rubidium lead tin chloride Rb₂PbSnCl₆ (space group No. 123) by PBE => harmonic mean of the directional hole effective masses 0.154 m0
TcNBr (space group No. 187) by LDA => heat of formation 0.1 eV atom⁻¹
WC-type NbN (space group No. 187), biaxially strained by -1.5% in the (0001) plane by RPBE => mean atomic volume 11 Å³/atom [lab value: unstrained NbN (P-6m2): volume = 10.44 Å³/atom (diffraction)]
zirconium cobalt nitride ZrCoN₂ (space group No. 166) by PBEsol (remark: not the ground state) => mean atomic volume 10 Å³/atom
Mn-Pd compound MnPd₃ (space group No. 221) by LDA => density of states within about 0.2 eV of the Fermi energy 1.075 states/eV per atom, average band velocity magnitude at E_F 3.016 10⁵ m/s, electron spin polarization in an energy window around E_F 13.49 %, maximum atom-resolved spin moment 3.653 μ_B [lab value: MnPd3 (I4/mmm): ordered moment = 4 μB (powder, for Mn, neutron diffraction)]
HfTiO4 (space group I-4m2) by SCAN => harmonic mean of the directional hole effective masses 2.463 m0
ordered NaCl₀.₈Br₀.₂ (space group No. 166), biaxially strained by -0.75% in the (0001) plane by PBEsol (remark: without LO-TO splitting) => maximum zone-center phonon frequency (no LO-TO splitting) 246 cm-1
strontium lanthanum ruthenium oxide Sr₂LaRuO₆ (space group No. 148), biaxially strained by -3% in the (112̄0) plane by vdW-DF (remark: doubtful: the gap is so narrow that the bands may be inverted) => harmonic mean of the directional hole effective masses 3.429 m0